Computed values

When V4NO [I41md] is calculated with PET-OMat-S (machine-learned potential), the V/N is 12 Å3/atom.
When trigonal Si<sub>4</sub>GeSn<sub>3</sub> [P3m1, #156] (-1.6% biaxial strain in the (0001) plane) is calculated with PET-MAD-S 1.6 (machine-learned potential), the V/N is 25 Å3/atom.
When rhombohedral CsCdN<sub>3</sub>O<sub>6</sub> [R3, #146] is calculated with GGA-PBEsol, the V/N is 15 Å3/atom. When it is measured, the volume is 14.77 Å³/atom (diffraction).
When monoclinic Ta<sub>4</sub>Mo<sub>3</sub> [C2/m, #12] (-1% biaxial strain in the (001) plane) is calculated with EAM (force field), the V/N is 17 Å3/atom.
We ran TPSS on NiAs-type AlAs (+2% uniaxial strain along [0001]) and found that its V/N is 18 Å3/atom. As measured, unstrained AlAs (F-43m) has a volume of 22.67 Å³/atom (diffraction).
When cubic TlAt [Fm-3m, #225] is calculated with LAK, the V/N is 49 Å3/atom.
When rhombohedral SrB<sub>2</sub>PbO<sub>6</sub> [R-3, #148] is calculated with GGA-PBEsol, the V/N is 13 Å3/atom.
We ran GGA-PBEsol on MnZnS2 [P3m1] (spins alternating (10-10) planes) and found that its V/N is 20 Å3/atom.
When HfZrTi2O8 [P-42m] is calculated with HSE, the V/N is 10 Å3/atom.
We ran PET-OMAD-S (machine-learned potential) on rhombohedral Ga<sub>4</sub>N<sub>3</sub>P [R3m, #160] (at 8 GPa) and found that its V/N is 13 Å3/atom.
We ran HSE on orthorhombic Fe<sub>2</sub>Au<sub>5</sub>Si [Pbam, #55] (remark: not the ground state) and found that its V/N is 16 Å3/atom.
We ran r²SCAN on tetragonal Hg<sub>3</sub>WN<sub>4</sub> [I-42m, #121] and found that its V/N is 16 Å3/atom.